{"compound": "Na₂TeO₄ (sodium tellurate)", "space_group": "Pbcn", "method": "r²SCAN", "volume [Å³ per atom]": 13.0, "measured": "volume 13.22 Å³/atom (diffraction)"}
{"compound": "Mg₂Ti₅C₃", "space_group": "R-3m", "method": "r²SCAN", "net magnetic moment [μB per atom]": 0.00}